First-principles data

Q: What does optB86b-vdW give for ordered CdS₀.₅Se₀.₅ (No. 156)?
A: The atomic volume is 27.2 Å3/atom.

Q: What does r²SCAN+SOC give for V5WC3 (P3m1)?
A: The atomic volume is 11.1 Å3/atom.

Task: estimate the SOGGA11-X result for Hg₂CuBSe₄ (No. 82).
Answer: atomic volume 23.0 Å3/atom

Task: estimate the BEEF-vdW result for titanium tantalum silicide (TiTaSi₄) (No. 22).
Answer: atomic volume 14.3 Å3/atom

Q: What does LDA give for thallium hexafluorophosphate (No. 166) (+1.6% equibiaxial strain in (0001))?
A: The atomic volume is 13.6 Å3/atom.
When unstrained TlPF6 (Pa-3) is measured, the volume is 15.64 Å³/atom (diffraction).

Q: What does LDA give for titanium molybdenum antimonide (Ti₅MoSb₂) (No. 115)?
A: The atomic volume is 16.4 Å3/atom.

Task: estimate the r²SCAN+SOC result for hafnium molybdenum nitride (HfMoN₂) (No. 187).
Answer: atomic volume 12.6 Å3/atom

Q: What does r²SCAN give for CaYCuZn (F-43m)?
A: The atomic volume is 22.1 Å3/atom.

Task: estimate the TM result for rhombohedral trinickel disulfide.
Answer: atomic volume 12.9 Å3/atom
In experiments on Ni3S2 (R32), the volume is 13.60 Å³/atom (diffraction).

Q: What does PBEsol give for wurtzite cadmium selenide (No. 186)?
A: The atomic volume is 28.1 Å3/atom.
Measurements on it find a volume of 28.05 Å³/atom (diffraction).

Task: estimate the r²SCAN+rVV10 result for the Mg-Zr-Fe compound MgZrFe₄ (No. 216).
Answer: atomic volume 14.2 Å3/atom

Task: estimate the MACE-MPA-0 (machine-learned potential) result for the Ag-Pt compound AgPt (No. 129).
Answer: atomic volume 16.6 Å3/atom

Task: estimate the HSE06 result for Y6WO12 (R-3) (-1.2% uniaxial strain along [0001]).
Answer: atomic volume 13.4 Å3/atom
Measurements on unstrained Y6WO12 (R-3) find a volume of 13.48 Å³/atom (diffraction).

Q: What does PBEsol give for Zr₄Hf₂B₃C (No. 5) (remark: doubtful: it relaxed to a cell whose proportions differ from the given one's by over 8%)?
A: The atomic volume is 16.1 Å3/atom.

Q: What does HSE12s give for BaSrBi2O2S3 (Cm)?
A: The atomic volume is 23.8 Å3/atom.

Task: estimate the HSE06 result for PtPb₄S₄Se (No. 166).
Answer: atomic volume 24.3 Å3/atom

Task: estimate the WC result for barium gold gallium silicide (BaAuGa₂Si) (No. 107).
Answer: atomic volume 21.5 Å3/atom

Task: estimate the HSE06 result for scandium gold germanide (ScAuGe) (No. 186).
Answer: atomic volume 18.6 Å3/atom
In experiments on it, the volume is 18.34 Å³/atom (diffraction).

Q: What does LDA give for cesium potassium thallium chloride (CsK₂TlCl₄) (No. 10) (+2.4% equibiaxial strain in (001))?
A: The atomic volume is 31.4 Å3/atom.

Q: What does r²SCAN give for CdCuAgSiSe₄ (No. 82) (+2.4% [110] uniaxial strain)?
A: The atomic volume is 24.1 Å3/atom.

Task: estimate the SevenNet-0 (machine-learned potential) result for ordered LaAl₁.₅Ga₀.₅ (No. 25).
Answer: atomic volume 24.8 Å3/atom

Q: What does HSE06 give for La2AuGe (Fm-3m)?
A: The atomic volume is 27.0 Å3/atom.

Q: What does revTPSS give for hafnium niobium phosphide (HfNbP) (No. 189)?
A: The atomic volume is 16.5 Å3/atom.

Task: estimate the PBEsol result for Zn₂Cd₂Mg₂Te₅Se (No. 5).
Answer: atomic volume 30.6 Å3/atom

Q: What does PET-OMat-S (machine-learned potential) give for CaLaZn4 (Imm2)?
A: The atomic volume is 22.1 Å3/atom.

Task: estimate the PBEsol result for RbLi2Sb (R-3m).
Answer: atomic volume 29.2 Å3/atom

Q: What does PET-OMat-S (machine-learned potential) give for CaMg3Bi2N6 (P1)?
A: The atomic volume is 15.8 Å3/atom.

Task: estimate the AM05 result for YSH (P-6m2) (+1.6% biaxial strain in the (11-20) plane).
Answer: atomic volume 15.0 Å3/atom

Q: What does PET-OMat-S (machine-learned potential) give for the Hf-Co-Mg-Ag compound Hf₈Co₂MgAg (No. 139)?
A: The atomic volume is 19.6 Å3/atom.

Task: estimate the HSE06 result for bismuth(III) oxide (No. 167).
Answer: atomic volume 16.3 Å3/atom
In the lab, Bi2O3 (P-421c) shows a volume of 16.88 Å³/atom (diffraction).

Task: estimate the PET-MAD-S 1.6 (machine-learned potential) result for Zn₄Hg₂S₅Se (No. 160).
Answer: atomic volume 22.1 Å3/atom

Q: What does optB86b-vdW give for the Ti-Ru-Al compound TiRuAl (No. 189)?
A: The atomic volume is 15.0 Å3/atom.